First-principles data

the tin lead silicide Sn2PbSi [#11] was studied in LDA, where its lowest optical phonon frequency at Γ (imaginary shown as negative) equals 28.99 cm^-1. Ba2CaSi6 [P-3m1] was studied in PET-OMat-S (machine-learned potential) (remark: without LO-TO splitting), where its highest Γ-point phonon frequency equals 418 cm^-1. Within GFN1-xTB (tight binding), anatase titania [#141] (biaxial ε∥ = -3%, (001) plane) is found to have a strain-induced change in total energy of 12.71 meV per atom and a mean in-plane normal stress in the tension-positive convention of -6.572 GPa. the Co-Pt-Ni-Al compound CoPtNi3Al3 [#6] was studied in PBEsol, where its min. Pt–1NN distance equals 2.549 Å and its distance from platinum to the furthest atom in its first coordination sphere equals 2.769 Å. the Mg-Sc-Ta compound Mg2ScTa [#25] was studied in PBEsol, where its mean atomic volume equals 20.1 Å^3/atom. ordered Al0.75Ga0.25Sb [#215] (biaxial ε∥ = -1%, (001) plane) was studied in PBEsol, where its mean atomic volume equals 28.8 Å^3/atom. ordered Sn0.5Ge0.5S2 [#164] (shear strain of +2.25% between the [11-20] and [0001] directions) was studied in HSE06@PBE, where its calculated band gap equals 1.32 eV. the lanthanum lutetium aluminum oxide LaLuAl2O6 [#121] was studied in PBE+D3(BJ), where its electron band mass equals 0.74 m0. Mg6SiSnGe [#44] (biaxial ε∥ = +2.4%, (010) plane) was studied in HSEsol (remark: doubtful: the step to a band edge, which was taken from another method's bands, may not hold here), where its calculated band gap equals 0.18 eV. Within PBEsol, Ba10N5ClBr4 [#166] (uniaxially strained by +1.5% along [11-20]) is found to have a lattice parameter c of 116.6 Å, a density ρ of 5.220 g/cm^3, a mean nearest-neighbour (NN) spacing of 2.924 Å, a min. N–1NN distance of 2.768 Å, a distance from nitrogen to the furthest atom in its first coordination sphere of 2.810 Å and a ⟨ε⊥⟩ of -0.464 %. Within PET-OMAD-S (machine-learned potential), the hafnium molybdenum nitride HfMoN2 [#187] is found to have a mean atomic volume of 12.3 Å^3/atom. the Mn-Fe-Co-Ni compound MnFe2Co4Ni5 [#47] (uniaxially strained by +1.2% along [001]) was studied in PBEsol, where its near-Fermi-level density of states (DOS, window half-width ≈ 0.4 eV) equals 1.046 states/eV per atom, its spin polarization P close to the Fermi level equals -17.57 %, its largest on-site spin moment equals 2.696 Bohr magnetons and its uniaxial stress σ (positive in tension) equals 1.998 GPa. CsAgPb2I6 [P4/mmm] was studied in LDA, where its electron band mass equals 0.35 m0. In5Al3N4P4 [#156] was studied in PBE, where its formation energy equals -0.15 eV atom⁻¹. Within PBEsol, the gold copper oxide Au3Cu5O4 [#5] is found to have a mean atomic volume of 14.3 Å^3/atom. Within WC, the magnesium cadmium zinc selenide MgCdZnSe3 [#156] (using the MgCdZnS3 cell parameters) is found to have a calculated band gap of 1.56 eV. Within PET-MAD-S 1.6 (machine-learned potential), B1 cesium iodide (biaxial ε∥ = -3%, (001) plane) is found to have a strain-induced change in total energy of 8.882 meV per atom and a mean in-plane normal stress in the tension-positive convention of -0.893 GPa. A free-standing 2D crystal of tin(IV) sulfide was studied in rev-vdW-DF2, where its ionization energy equals 6.92 eV. Within LDA, In2Fe2CSe [P4mm] (+0.8% biaxial strain in the (001) plane) is found to have a calculated band gap of 0.00 eV. Within LDA, ordered W0.5Mo0.5O3 [#103] (biaxial ε∥ = +0.5%, (001) plane) (remark: doubtful: the result may have an error that comes from the set-up or the analysis) is found to have an electron band mass of 0.23 m0. Within PBE+D3(BJ), ordered Hf0.75Zr0.25S2 [#12] (remark: doubtful) is found to have an electron band mass of 0.55 m0. Within optB88-vdW, ordered Sn0.25Si0.75 [#115] (shear strain of +5.4% between the [100] and [001] directions) is found to have a strain-induced change in total energy of 12.64 meV per atom and a shear stress component of 3.119 GPa. Within GW (G0W0 from PBEsol), InGa2AlP4 [P-4m2] (+4.5% uniaxial strain along [001]) is found to have a calculated minimum direct band gap of 2.025 eV. Ge2Sc2Se5 [P-3m1] (on the lattice of Ge2Ga2Se5) was studied in HSE06, where its calculated minimum direct band gap equals 1.128 eV. Within PBEsol, the lithium iridium sulfide Li2IrS3 [#12] is found to have a formation energy of -0.34 eV atom⁻¹. BiSb3Se2Te4 [#44] (under 1.5 GPa) was studied in PBEsol, where its near-Fermi-level density of states (DOS, window half-width ≈ 0.2 eV) equals 0.589 states/eV per atom. Within PBEsol, the Ru-Ir-Co compound Ru2Ir5Co5 [#156] (biaxial ε∥ = -0.75%, (0001) plane) is found to have a near-Fermi-level density of states (DOS, window half-width ≈ 0.4 eV) of 1.173 states/eV per atom, a spin polarization P close to the Fermi level of -0.82 %, a largest on-site spin moment of 1.598 Bohr magnetons, a strain-induced change in total energy of 2.992 meV per atom and a mean in-plane normal stress in the tension-positive convention of -5.109 GPa. Within r²SCAN, HfSe2 [Pa-3] (at 2 GPa) (remark: doubtful: it includes the strain energy of another functional's geometry) is found to have an enthalpy difference with respect to the octahedral 1T structure of 287.3 meV per atom. the scandium indium gallium oxide Sc2InGaO6 [#146] (biaxial ε∥ = +1.5%, (0001) plane) was studied in r2SCAN+rVV10, where its electron band mass equals 0.43 m0. the Fe-Ni compound Fe7Ni [#187] was studied in MEAM (force field), where its C44 equals 45.36 GPa, its Poisson's ratio (Hill) equals 0.366, its longitudinal sound velocity vl (polycrystalline) equals 5.525 km/s, its polycrystalline transverse sound velocity equals 2.537 km/s and its Debye characteristic temperature from elastic data equals 375.0 K. wurtzite CdSe [P63mc] was studied in PET-OMat-S (machine-learned potential), where its formation energy equals -0.62 eV atom⁻¹. In experiments on CdSe (P63mc), the formation enthalpy is -136.4 kJ/mol. Within PET-OMat-S (machine-learned potential), hcp Zn [P63/mmc] is found to have a mean atomic volume of 15.1 Å^3/atom. When it is measured, the volume is 15.21 Å³/atom (diffraction).